CsYCdSe3 (Cmcm)
functional: DFT (PBEsol)
ΔHf: -1.38 eV per atom

MoCr₂InB₄ (#47)
functional: r2SCAN meta-GGA
ΔHf: -0.20 eV per atom

Ca₄Ag₄Bi₃Sb (#107)
functional: DFT-LDA
ΔHf: -0.64 eV per atom

IrGe (#12)
functional: RPA@r²SCAN
remark: doubtful: it includes the strain energy of another functional's geometry
ΔHf: -0.19 eV per atom
experiment: IrGe (Pnma): formation enthalpy -66.2 kJ/mol (by direct synthesis calorimetry)

CaZn₂As₂ (#129)
functional: DFT (PBEsol)
ΔHf: -0.42 eV per atom

Sc₄TiAsTe₂ (#10)
functional: HSE06 hybrid DFT
remark: not the ground state
ΔHf: -0.80 eV per atom

SrY2S3 (P-3m1), started as P-3m1 (form 2)
functional: PET-OMat-S (machine-learned potential)
ΔHf: -2.05 eV per atom

SrLuF₅ (#71)
functional: PET-MAD-S 1.6 (machine-learned potential)
ΔHf: -4.24 eV per atom

Ta₃Co₇MoAl (#156)
functional: HSE06 hybrid DFT
remark: doubtful
ΔHf: -0.09 eV per atom

Pt₇NiGe₄ (#12)
functional: optPBE-vdW
ΔHf: -0.27 eV per atom

Co2Ru2GeSi (P4mm)
functional: RPA@PBEsol
remark: doubtful: it includes the strain energy of another functional's geometry
ΔHf: 0.06 eV per atom

W2Sn3S2Se8 (P3m1)
functional: DFT-LDA
remark: doubtful: it includes the strain energy of another functional's geometry
ΔHf: -0.28 eV per atom

La₅LuAs₆ (#12)
functional: MS-PBEl
remark: doubtful: it includes the strain energy of another functional's geometry
ΔHf: -1.58 eV per atom

Ba2Cu2Te2Se (C2/m)
functional: DFT (PBEsol)
ΔHf: -1.02 eV per atom

L10 TiIr
functional: WC
remark: doubtful: it includes the strain energy of another functional's geometry
ΔHf: -0.86 eV per atom

Sc₄SbTe₃ (#13)
functional: MACE-MPA-0 (machine-learned potential)
ΔHf: -1.10 eV per atom